DFT results

## Mn3HF5 in No. 65
r²SCAN+U results
volume: 12.7 Å^3/atom

## Zr6ReOs2 in Cmcm
revTPSS results
volume: 18.9 Å^3/atom

## TiNiSb in No. 216
r²SCAN+rVV10 results
volume: 17.0 Å^3/atom
experiment: volume 16.87 Å³/atom (diffraction)

## Pb2ThS4 in No. 122, wavelength: 193
HSE06 hybrid DFT results
n(193 nm, HSE06): 1.67
Δn at 193 nm (HSE06 bands): 0.101

## fcc Co
r2SCAN meta-GGA results
maximum atomic magnetic moment μ_max: 1.95 μB
magnetic polarization J: 1.98 T
absolute spin polarisation at the Fermi level: 59 %
min(E_non-FM) − E_FM: 267 meV per magnetic atom
experiment: saturation magnetisation 1.759 T (γ); Co (cubic close-packed (fcc), nanocrystalline, Fm-3m): ordered moment 1.8 μB (film, 21.6 nm, for Co, 300 K, SQUID magnetometry)

## CuSbTe2 in No. 156
phonons at Γ and the response to a field (r²SCAN+rVV10) results
static relative permittivity supplied to AMSET: 201.1
effective polar-optical-phonon (POP) energy: 15 meV

## Al7O3(PO4)5 in No. 5
r2SCAN meta-GGA results
formation energy per atom: -2.90 eV atom⁻¹

## Sc3B4O in No. 187
r2SCAN meta-GGA results
formation energy per atom: -1.45 eV atom⁻¹